CsHSe (P21/m) by LDA -> volume 29.6 Å^3/atom
Mn3HgTe4 (Pm) by SevenNet-l3i5 (machine-learned potential) (remark: not the ground state) -> volume 33.7 Å^3/atom
rhombohedral Al5P2As2Bi (R3m), ε_biax = -0.5% in the (0001) plane by PET-OMAD-S (machine-learned potential) -> volume 23.1 Å^3/atom
orthorhombic Ca2Pd2CoNiP4 (C222) by HSE06 -> volume 15.7 Å^3/atom
orthorhombic MgCdSSe (Pmm2), external pressure of 0.5 GPa by PET-OMAD-S (machine-learned potential) -> volume 25.1 Å^3/atom
tetragonal Ta2W2Nb (I4mm) by LDA -> volume 16.4 Å^3/atom
tetragonal Ag2ZnCd (I-4m2) by PBEsol -> volume 16.7 Å^3/atom
tetragonal Sr4NBiO (I4mm) by MACE-MPA-0+D3(BJ) (machine-learned potential) -> volume 26.8 Å^3/atom
SrLaPSe (R3m), +0.8% biaxial strain in the (0001) plane by PET-MAD-S 1.6 (machine-learned potential) -> volume 29.7 Å^3/atom
trigonal Zn4SSe3 (P3m1), ε_biax = -0.5% in the (0001) plane by Stillinger-Weber (force field) -> volume 21.9 Å^3/atom
rhombohedral BaB2SnO6 (R-3), ε_biax = -1% in the (0001) plane by r2SCAN -> volume 12.9 Å^3/atom
orthorhombic Y4CS2 (Cmmm) by r2SCAN+SOC -> volume 22.7 Å^3/atom
Sc2GaP (Cmcm), -1% biaxial strain in the (001) plane by PBEsol -> volume 18.5 Å^3/atom
tetragonal HfZrNb2Ge2 (I4mm) by r2SCAN -> volume 18.4 Å^3/atom
tetragonal Ba2Ag2SeTeF2 (P4mm) by r2SCAN+D3(BJ)-ATM -> volume 23.4 Å^3/atom
orthorhombic Cu2O (cuprous oxide) (Cmcm) by r2SCAN+D4 -> volume 12.8 Å^3/atom; vs measured: Cu2O (Pn-3m): volume 12.96 Å³/atom (diffraction)
monoclinic Ba2SrZn3O6 (C2) by HSE06 -> volume 16.3 Å^3/atom
ZrFe4Pd (F-43m) by EAM (force field) -> volume 13.2 Å^3/atom
orthorhombic Pb3S2Se (Cmcm) by r2SCAN+rVV10 -> volume 27.2 Å^3/atom
orthorhombic Ba2Br5 (Ibam) by rev-vdW-DF2 -> volume 33.3 Å^3/atom
cubic Nb3Au (Pm-3n), ε_biax = +1.5% in the (111) plane by PBEsol -> volume 17.5 Å^3/atom; vs measured: unstrained Nb3Au (Pm-3n): volume 17.73 Å³/atom (diffraction)
hexagonal TiO (titanium monoxide) (P-62m), ε_biax = +4.5% in the (0001) plane by PET-OMat-S (machine-learned potential) -> volume 11.2 Å^3/atom; vs measured: unstrained TiO (Fm-3m): volume 9.11 Å³/atom (diffraction)
orthorhombic CaZrNb2B8 (Immm) by PET-OMat-S (machine-learned potential) -> volume 10.1 Å^3/atom
monoclinic SrZrP2O8 (C2/m) by PBEsol -> volume 13.9 Å^3/atom
orthorhombic InGaSb2P4 (Amm2) by PBEsol -> volume 20.4 Å^3/atom
wurtzite ZnTe (P63mc) by vdW-DF3-opt1 -> volume 28.2 Å^3/atom; vs measured: volume 27.59 Å³/atom (diffraction)
BaPt3Ga2 (P6/mmm) by PET-OMat-S (machine-learned potential) -> volume 19.7 Å^3/atom
tetragonal Mn3SnAs (P-4m2) by MACE-MPA-0 (machine-learned potential) (remark: doubtful: it relaxed to a cell whose proportions differ from the given one's by over 8%) -> volume 19.8 Å^3/atom
Ni2CuSn (P4/mmm) by PBEsol -> volume 12.8 Å^3/atom; vs measured: Ni2CuSn (Fm-3m): volume 13.05 Å³/atom (diffraction)
cubic HfZrCr4 (F-43m) by PBEsol -> volume 14.5 Å^3/atom
Co2GaGe (Fm-3m), +1.5% biaxial strain in the (001) plane by MACE-MPA-0 (machine-learned potential) -> volume 12.0 Å^3/atom
anatase-type ZrO2 (I41/amd), at 4 GPa by PET-OMat-S (machine-learned potential) -> volume 14.3 Å^3/atom; vs measured: ZrO2 (P21/c) at ambient pressure: volume 11.70 Å³/atom (diffraction)